Calculated properties

DFT (PBEsol) gives ZnHgS2 (P-4m2, #115) a bulk modulus B_0 of 69 GPa.
DFT (PBEsol) predicts that Al4Sb3As (P-43m, #215) has a bulk modulus B_0 of 58 GPa.
DFT (PBEsol) predicts that InGaAlN3 (P3m1, #156) ((0001) plane strained biaxially by -1.6%) has a bulk modulus B_0 of 186 GPa.
DFT (PBEsol) predicts that ZnHgSeTe (R3m) has a bulk modulus B_0 of 48 GPa.
MACE-MPA-0 (machine-learned potential) predicts that ZnLa (Pm-3m, #221) has a bulk modulus B_0 of 44 GPa.
r2SCAN meta-GGA predicts that WMoC (I-4m2, #119) has a bulk modulus B_0 of 314 GPa.
DFT (PBEsol) predicts that ZrPtSi (Pnma, #62) has a bulk modulus B_0 of 200 GPa.
DFT (PBEsol) gives K3LiF4 (Pm-3m, #221) a bulk modulus B_0 of 38 GPa.
DFT-LDA gives LiYS2 (R-3m, #166) a bulk modulus B_0 of 57 GPa.
DFT (PBE) gives In2ScN3 (P-3m1, #164) a bulk modulus B_0 of 173 GPa.
PET-OMAD-S (machine-learned potential) gives lanthanum scandium oxide (P-6m2, #187) a bulk modulus B_0 of 125 GPa.
DFT (PBEsol) predicts that PtCuAl2 (P2/m, #10) has a bulk modulus B_0 of 159 GPa.
DFT (PBE) predicts that Ta2NbB6 (R-3m, #166) has a bulk modulus B_0 of 300 GPa.
DFT (PBEsol) predicts that RuIr (P4/mmm, #123) (keeping the NbIr lattice) has a bulk modulus B_0 of 180 GPa.
DFT (PBEsol) gives Ag3Sn (Pm-3m, #221) a bulk modulus B_0 of 101 GPa.
r2SCAN meta-GGA predicts that PtAl4 (I4/mmm, #139) has a bulk modulus B_0 of 119 GPa.
PET-MAD-S 1.6 (machine-learned potential) gives AuCuAl2 (P3m1, #156) a bulk modulus B_0 of 104 GPa.
PET-OMAD-S (machine-learned potential) gives SrPd2P2 (I4/mmm, #139) a bulk modulus B_0 of 113 GPa.
Experiment gives unstrained GaSb (F-43m) a bulk modulus of 56.5 GPa. DFT (PBEsol) predicts that gallium(III) antimonide ([001] axis strained uniaxially by +2%) has a bulk modulus B_0 of 50 GPa.
PET-OMAD-S (machine-learned potential) gives SrCaZnN2 (Cmcm, #63) a bulk modulus B_0 of 75 GPa.
In experiments on NaBr (Fm-3m), the bulk modulus is 20.4 GPa (295 K, average of room-temperature measurements in Landolt-Börnstein). DFT (PBE) predicts that rock-salt NaBr (Fm-3m) has a bulk modulus B_0 of 19 GPa.
In experiments on MgSe (Fm-3m), the bulk modulus is 62.8 GPa (powder, energy-dispersive X-ray diffraction under pressure). PET-OMat-S+D3(BJ) (machine-learned potential) gives rock-salt magnesium selenide (Fm-3m, #225) a bulk modulus B_0 of 66 GPa.
As measured, NaCl (Fm-3m) at ambient pressure has a bulk modulus of 24.3 GPa. DFT (PBEsol) gives rock-salt NaCl (Fm-3m) (at 6 GPa) a bulk modulus B_0 of 52 GPa.
DFT (PBE) gives B2 HfRu (Pm-3m, #221) a bulk modulus B_0 of 197 GPa.
DFT (PBEsol) predicts that Li3Sb (Fm-3m) has a bulk modulus B_0 of 34 GPa.
Stillinger-Weber (force field) gives HgZn2S2Te (P3m1, #156) a bulk modulus B_0 of 85 GPa.
DFT (PBEsol) gives MgHgS2 (P-4m2, #115) ((001) plane strained biaxially by +2%) a bulk modulus B_0 of 55 GPa.
DFT (PBEsol) predicts that ScGaAl2N4 (P-42m) has a bulk modulus B_0 of 180 GPa.
PET-OMAD-S (machine-learned potential) predicts that RhAl3 (Pm-3m, #221) has a bulk modulus B_0 of 136 GPa.
MACE-MPA-0 (machine-learned potential) gives ZrNbSi (P3m1, #156) a bulk modulus B_0 of 100 GPa.
PET-OMat-S (machine-learned potential) gives Al3NP2 (Imm2) a bulk modulus B_0 of 101 GPa.
PET-OMAD-S (machine-learned potential) gives Li2AuSn (F-43m, #216) a bulk modulus B_0 of 63 GPa.